{"formula": "CdMnGeO4", "sg": "Pnma", "xc": "r²SCAN+U+rVV10", "calculated least direct gap [eV]": 1.24}
{"formula": "Mg5Se3S2", "sg": "Immm", "xc": "r²SCAN+rVV10", "calculated least direct gap [eV]": 2.52}
{"formula": "Zr2(BO4)(PO4)", "sg": "I-4", "xc": "HSE", "calculated least direct gap [eV]": 5.03}
{"formula": "La2Ge2VN5", "sg": "C2", "xc": "r²SCAN", "calculated least direct gap [eV]": 1.11}
{"formula": "GaSe", "sg": "C2/m", "xc": "vdW-DF-cx", "calculated least direct gap [eV]": 1.23, "observed": "GaSe (phase not stated): smallest direct gap = 2.02 eV (single crystal, 298 K)"}
{"formula": "Cu3VO6", "sg": "P-1", "xc": "HSE", "calculated least direct gap [eV]": 1.70, "density [g/cm³]": 4.91}
{"formula": "Be4SiN4", "sg": "P-43m", "xc": "HSE", "calculated least direct gap [eV]": 4.46}
{"formula": "La2CuTiO6", "sg": "C2/c", "xc": "HSE", "calculated least direct gap [eV]": 3.23, "density [g/cm³]": 6.35, "energy above competing phases [meV/atom]": 76}
{"formula": "Cu2ZrO4", "sg": "P-1", "xc": "r²SCAN", "calculated least direct gap [eV]": 0.80}
{"formula": "Cu3PdO4", "sg": "Fmmm", "xc": "r²SCAN+U", "calculated least direct gap [eV]": 1.15}
{"formula": "Fe3CrO6", "sg": "Ia-3", "xc": "r²SCAN+U", "calculated least direct gap [eV]": 1.97}
{"formula": "MoS4", "sg": "Pm", "xc": "HSE", "calculated least direct gap [eV]": 2.17, "calculated band gap with spin-orbit coupling [eV]": 2.04, "observed": "MoS4 (amorphous): optical gap = 1.55 eV (film, S/Mo ratio approximately 4, pulsed laser deposited, Tauc plot)"}
{"formula": "RuTe2", "sg": "Pa-3", "case": "no spin", "xc": "r²SCAN+rVV10", "calculated least direct gap [eV]": 0.48}
{"formula": "ordered Sr0.5Ca0.5HfO3", "sg": "Pmc21", "xc": "HSE", "calculated least direct gap [eV]": 6.01}
{"formula": "InOsO4", "sg": "P2/c", "xc": "HSE", "calculated least direct gap [eV]": 2.22}
{"formula": "Ga2MoO6", "sg": "Pbcn", "xc": "r²SCAN", "calculated least direct gap [eV]": 2.39}
{"formula": "Bi4O7", "sg": "P-1", "xc": "r²SCAN", "calculated least direct gap [eV]": 1.66, "observed": "band gap = 1.89 eV (optical gap quoted from earlier work)"}
{"formula": "NaLiS", "sg": "P63/mmc", "xc": "HSE", "calculated least direct gap [eV]": 4.23}
{"formula": "Lu2MnO4", "sg": "Pbca", "xc": "r²SCAN+U", "calculated least direct gap [eV]": 2.95}
{"formula": "K2CuMn2HS4", "sg": "C2/m", "xc": "r²SCAN", "calculated least direct gap [eV]": 2.46}
{"formula": "Y2CoSnO6", "sg": "P21/c", "xc": "HSE06+D3", "calculated least direct gap [eV]": 4.44}
{"formula": "Ba3V2O7", "sg": "P21/m", "xc": "r²SCAN", "calculated least direct gap [eV]": 0.55, "calculated band gap with spin-orbit coupling [eV]": 0.40}
{"formula": "Mn2SiTe4", "sg": "Pccm", "xc": "HSE", "calculated least direct gap [eV]": 1.73, "calculated band gap with spin-orbit coupling [eV]": 1.40}
{"formula": "Mg2Zr5O12", "sg": "P-1", "xc": "HSE", "calculated least direct gap [eV]": 5.72}
{"formula": "Ta3N5", "sg": "C2/m", "case": "NSP calculation", "xc": "r²SCAN", "calculated least direct gap [eV]": 2.18}
{"formula": "orthorhombic SiP", "xc": "HSE", "calculated least direct gap [eV]": 1.99, "observed": "band gap = 1.71 eV"}
{"formula": "MnVO2", "sg": "R-3m", "xc": "HSE", "calculated least direct gap [eV]": 2.47}
{"formula": "half-Heusler ZrNiSi", "xc": "r²SCANh", "calculated least direct gap [eV]": 1.59, "density [g/cm³]": 6.12, "energy above competing phases [meV/atom]": 47}
{"formula": "YBeVO4", "sg": "P21/m", "xc": "HSE", "calculated least direct gap [eV]": 3.13}
{"formula": "ordered Sr0.4Ca0.6O", "sg": "R-3m", "xc": "r²SCAN", "calculated least direct gap [eV]": 4.24}
{"formula": "HgCdTeSe", "sg": "R3m", "xc": "HSE", "calculated least direct gap [eV]": 0.40}
{"formula": "Fe2AlVO6", "sg": "R3", "xc": "HSE", "calculated least direct gap [eV]": 1.97, "density [g/cm³]": 4.90, "energy above competing phases [meV/atom]": 30}